Computed values

crystal, space group, system, measured, method, remark, computed band gap [eV]
rock-salt NaCl, "Fm-3m, no. 225", on the lattice of AgCl, unstrained NaCl (Fm-3m): band gap 9.1 eV, HSE06, -, 6.82
rutile TiO2, P42/mnm, -, band gap 3.05 eV (rutile), SCAN, -, 2.23
CaF2, "Pmc21, no. 26", +2.25% shear strain between [100] and [010], unstrained CaF2 (Fm-3m): band gap 12.0 eV (298 K), revPBE, -, 6.31
ordered Hf0.5Zr0.5O2, "P-4m2, no. 115", -1.5% biaxial strain in the (001) plane, -, LDA, -, 4.22
GaAlNP, P3m1, -2.4% uniaxial strain along [11-20], -, revTPSS, -, 0.00
ordered Sn0.75Si0.25O2, "Pmmm, no. 47", on the lattice of Sn3GeO8, -, HSE06@PBE, -, 2.53
ordered In0.75Al0.25N, "Pm, no. 6", -, -, PBE0@PBE, -, 2.00
SnWO5, "Pm, no. 6", +3% shear strain between [001] and [010], -, TPSS, "doubtful: the cells may differ in a second way, such as a distortion that only some of them made, so their differences needn't come from the stated change", 0.73